Formula  Symmetry  Case  Functional  Calculated VBM–CBM gap [eV]  experimental value
osmium antimonide (OsSb₂)  #58  at the r²SCAN equilibrium geometry  QSGW  0.62  band gap = 0.21 eV (powder, 298 K, diffuse reflectance)